Calculated properties

[HSE06@PBE] SnHfS4 (Imma, no. 74): calculated VBM–CBM gap = 1.17 eV
[LDA] AlGaO3 (R32, no. 155), ordered R32 structure with 12% unlike-atom pairs (remark: doubtful: it includes the strain energy of another functional's geometry): ΔEf = -2.78 eV/atom
[GGA-PBE] NbZrPb2O6 (P4/mmm, no. 123), -0.75% uniaxial deformation along [001]: a = 4.144 Å, lattice constant c = 8.216 Å, density = 8.173 g/cm³, ⟨dNN⟩ = 2.219 Å, minimum distance from Pb to its nearest neighbors = 2.916 Å, distance from lead to the furthest atom in its first coordination sphere = 2.931 Å
[r²SCAN] ZrHfCa2O6 (P4/mmm, no. 123) (remark: doubtful): harmonic average of the effective mass of holes over crystal directions = 1.319 m0
[PBE0@PBE] PtZrS4 (P2/m, no. 10), biaxially strained by -1.5% in the (100) plane: calculated VBM–CBM gap = 1.76 eV
[revPBE] MnPdNiIn (F-43m): magnetic moment = 1.06 μB per atom
[GGA-PBEsol] TaSi5C5Sn (Cm, no. 8): density of states N(E) averaged over approximately EF ± 0.4 eV = 0.190 states/eV per atom
[LAK] VHf2Ti2N5 (I4mm, no. 107) (remark: doubtful: it includes the strain energy of another functional's geometry): ΔEf = -1.68 eV/atom
[SevenNet-0 (machine-learned potential)] In3YTe4 (I422, no. 97): ΔEf = -0.54 eV/atom
[GGA-PBEsol] Ni4SiGe3 (Cm), -1.6% uniaxial strain along [100]: cell volume per atom = 12.7 Å3/atom
[GGA-PBE] ScBa2TaO6 (Pmm2): cell volume per atom = 14.4 Å3/atom
[r²SCAN] B2 AlIr (Pm-3m, no. 221) (remark: doubtful: the smearing may have much effect on the result): Voigt–Reuss–Hill shear modulus = 110.7 GPa, isotropic Young's modulus in the Voigt–Reuss–Hill (VRH) scheme = 290.1 GPa, second-order elastic constant C11 = 354.6 GPa, second-order elastic constant C12 = 203.7 GPa, Poisson's ratio (Hill) = 0.310, polycrystalline P-wave velocity = 5.442 km s⁻¹
[r²SCAN] Sc3GaO6 (R3), -1.5% biaxial strain in the (11-20) plane (remark: doubtful): harmonic average of the effective mass of holes over crystal directions = 1.380 m0
[GGA-PBE] Ti5ZrN6 (C2/m, no. 12): a = 5.288 Å, b = 9.161 Å, lattice constant c = 5.287 Å, density = 5.704 g/cm³, ⟨dNN⟩ = 2.113 Å, ∠(a, c) of the conventional cell = 109.5 degrees
[GGA-PBEsol] YAlO3 (yttrium orthoaluminate) (Imma, no. 74): polycrystalline P-wave velocity = 7.925 km s⁻¹, transverse elastic wave velocity in the polycrystal = 4.392 km s⁻¹, θD from elastic constants = 674.4 K [observed: YAlO3 (Pnma): longitudinal speed of sound = 8.127 km/s (isotropic value from measured K); YAlO3 (perovskite structure, Pnma): transverse speed of sound = 4.57 km/s (polycrystal)]
[rev-vdW-DF2] h-boron nitride, at a pressure of 0.5 GPa: conduction-band effective mass = 0.50 m0
[PW91] MgCoO2 (R-3m), at 8 GPa: density of states at the Fermi level = 0.627 states/eV per atom, ⟨vF⟩ = 1.476 10⁵ m/s, degree of spin polarisation around EF = -100 %, maximum atom-resolved spin moment = 2.537 μB
[r²SCAN] Hf2CaSrO6 (I-42m, no. 121), biaxially strained by -3.6% in the (001) plane: E(ε) − E(0) = 36.83 meV per atom, average in-plane stress (tensile positive) = -13.04 GPa
[MS2] CsGa7 (R-3m): cell volume per atom = 23.0 Å3/atom [observed: volume = 22.97 Å³/atom (diffraction)]
[vdW-DF] ReSn3S6Se2 (P3m1, no. 156): density of states N(E) averaged over approximately EF ± 0.4 eV = 0.260 states/eV per atom
[GGA-PBEsol] B4N3P (Amm2, no. 38): a = 2.721 Å, b = 5.511 Å, lattice constant c = 7.778 Å, density = 3.310 g/cm³, ⟨dNN⟩ = 1.629 Å
[GGA-PBE] Ru2WTi (P4/mmm, no. 123): ΔEf = -0.27 eV/atom
[PBE+D3(BJ)] BiAsSeTe2 (R3m, no. 160): ΔEf = -0.16 eV/atom
[GGA-PBEsol] PtSn2SSe5, free-standing 2D crystal (remark: doubtful): IP = 5.68 eV
[GGA-PBE] Ni2PAsS2 (P2_1, no. 4), biaxially strained by +1% in the (001) plane: a = 5.685 Å, b = 5.688 Å, lattice constant c = 5.602 Å, density = 5.269 g/cm³, ⟨dNN⟩ = 2.263 Å, minimum distance from As to its nearest neighbors = 2.312 Å
[PET-OMat-S (machine-learned potential)] Cd2Ni3Co3C2 (P4mm, no. 99), biaxially strained by +0.5% in the (110) plane: E(ε) − E(0) = 0.517 meV per atom, average in-plane stress (tensile positive) = 1.445 GPa
[PBE0@PBE] SbSBr (antimony sulfobromide) (Pnma, no. 62), biaxially strained by +2.4% in the (100) plane: calculated minimum direct energy gap = 3.125 eV [observed: unstrained SbSBr (Pnma): band gap = 2.2 eV]
[HSE03] Sc2InGaO6 (R3), +3% uniaxial strain along [1-100], other dimensions held: calculated VBM–CBM gap = 4.42 eV
[PET-OMAD-S (machine-learned potential)] TiRuTe (F-43m), +1.5% biaxial strain in the (111) plane: E(ε) − E(0) = 3.256 meV per atom, average in-plane stress (tensile positive) = 2.200 GPa
[LDA] Fe3Mn (C2/m, no. 12): minimum distance from Fe to its nearest neighbors = 2.391 Å, distance from iron to the furthest atom in its first coordination sphere = 2.403 Å
[GGA-PBEsol] Al2GaB2N5 (Cm, no. 8) (remark: doubtful): harmonic average of the effective mass of holes over crystal directions = 0.835 m0
[GGA-PBEsol] WTiC (P3m1, no. 156), +2% biaxial strain in (10-10), no Poisson relaxation: density of states N(E) averaged over approximately EF ± 0.2 eV = 0.333 states/eV per atom, ⟨vF⟩ = 2.128 10⁵ m/s, E(ε) − E(0) = 17.40 meV per atom, average in-plane stress (tensile positive) = 10.93 GPa